Calculated properties

AsKTe<sub>3</sub> (Immm, #71) | rSCAN | density of electronic states g(E) within roughly 0.2 eV on either side of the Fermi level: 0.451 states/eV per atom
zirconium monotelluride (P-6m2, #187), +1.2% uniaxial deformation along [11-20] | r2SCAN meta-GGA | average strain perpendicular to the loading direction: -0.346 %
CrTa<sub>3</sub>Zr<sub>2</sub> (R-3m, #166), -1.2% uniaxial deformation along [1-100] | r2SCAN meta-GGA | reflectivity at 589 nm: 58.61 % | n at 589 nm: 3.848 | extinction coefficient κ (λ = 589 nm): 3.699 | n at 193 nm: 1.597 | extinction coefficient κ (λ = 193 nm): 2.580
Fe<sub>2</sub>PdPtTe<sub>8</sub> (C2/m, #12), +2% equibiaxial strain in (001) | PBEsol+DMFT | largest persistent d-electron local moment in the paramagnet: 0.906 μB | largest equal-time local magnetic moment of any d shell: 1.827 μB | mass enhancement m*/m: 1.713
cubic caesium lead bromide, +0.5% uniaxial deformation along [110] | r2SCAN meta-GGA | ρ<sub>calc</sub>: 4.580 g/cm³ | mean distance to the closest neighbouring atom: 3.216 Å | distance from cesium to the closest atom in its first coordination shell: 4.188 Å | maximum first-shell Cs–neighbour separation r<sub>max</sub>: 4.224 Å | average strain perpendicular to the loading direction: -0.185 % [experiment: unstrained CsPbBr3 (orthorhombic, Pnma): density 4.86 g/cm³]
cerium oxide fluoride (P6<sub>3</sub>/mmc, #194) | DFT-LDA | magnetic moment per atom: 0.33 μB per atom
ScNi2 (Fd-3m) | DFT (PBEsol) | VRH Poisson's ratio: 0.305 | longitudinal acoustic velocity (polycrystalline average): 6.108 km s⁻¹ | aggregate shear-wave velocity V<sub>S</sub>: 3.235 km s⁻¹ | Θ<sub>D</sub> (elastic): 455.8 K
SSeSi (P2<sub>1</sub>/c, #14), -1% uniaxial deformation along [001] | r²SCAN+D3(BJ) | atomic volume: 24.8 Å³/atom
C<sub>20</sub>H<sub>10</sub>N<sub>4</sub>O<sub>2</sub> (P-1, #2) | PET-OMat-S+D3(BJ) (machine-learned potential) | atomic volume: 9.9 Å³/atom [experiment: volume 10.30 Å³/atom (296 K, diffraction)]
CoIr<sub>9</sub>Ru<sub>2</sub> (P4/mmm, #123) | r2SCAN meta-GGA | magnetic moment per atom: 0.18 μB per atom
Fe<sub>3</sub>Mn<sub>2</sub>Ni<sub>3</sub> (R-3m, #166) | DFT (PBEsol) (remark: doubtful) | ΔE<sub>f</sub>: 0.02 eV per atom
B<sub>2</sub>Ba<sub>2</sub>MgO<sub>6</sub> (R-3m, #166) | MACE-MPA-0+D3(BJ) (machine-learned potential) | ΔE<sub>f</sub>: -2.98 eV per atom
AlLu<sub>4</sub>NO<sub>8</sub>Si (P2<sub>1</sub>/c, #14) | DFT (PBEsol) | compression modulus: 150 GPa
F<sub>6</sub>LiTiTl (P312, #149), +1.5% equibiaxial strain in (0001) | HSE06+BSE | E<sub>b</sub>^exc of the direct-exciton ground state: 2.255 eV | energy of the first bright exciton: 3.649 eV | n at 589 nm including e–h interaction: 1.769
Nb<sub>2</sub>Se<sub>6</sub>Ti (C2/m, #12) | rev-vdW-DF2 | density of electronic states g(E) within roughly 0.2 eV on either side of the Fermi level: 0.578 states/eV per atom
CuAu-ordered copper indium disulfide | HSE06 hybrid DFT | calculated direct gap E<sub>g</sub>,dir: 1.166 eV | median energy of optical transitions: 6.316 eV [experiment: CuInS2 (chalcopyrite, I-42d): band gap 1.5 eV (298 K)]
lithium aluminum disulfide (I-42d, #122) | r2SCAN meta-GGA | ΔE<sub>f</sub>: -1.49 eV per atom
Mn<sub>3</sub>Sn<sub>2</sub> (Pnma, #62), +1.8% [100]/[010] shear strain | DFT (PBEsol) | mean distance to the closest neighbouring atom: 2.560 Å | distance from tin to the closest atom in its first coordination shell: 2.579 Å | maximum first-shell Sn–neighbour separation r<sub>max</sub>: 3.161 Å
C<sub>4</sub>H<sub>6</sub>Se (C2/c, #15) | rVV10 (remark: without LO-TO splitting) | highest phonon wavenumber at q = 0 (without LO–TO splitting): 3048 cm-1
Al<sub>2</sub>AsIn<sub>4</sub>P<sub>5</sub> (P3m1, #156) | PET-OMAD-S (machine-learned potential) | atomic volume: 24.1 Å³/atom
NbW4V5 (P4/mmm) | r²SCAN+rVV10 | calculated energy gap: 0.00 eV
AlSe<sub>2</sub> (P-1, #2) | r²SCAN+D3(BJ) | atomic volume: 25.9 Å³/atom
Pt5Al6 (Immm) | MS1 (remark: doubtful: it includes the strain energy of another functional's geometry) | ΔE<sub>f</sub>: -1.04 eV per atom
Cu<sub>2</sub>O<sub>4</sub>Zn (I4<sub>1</sub>/a, #88), +1.2% equibiaxial strain in (001) | DFT (PBEsol) (remark: doubtful) | electron band mass: 3.18 mₑ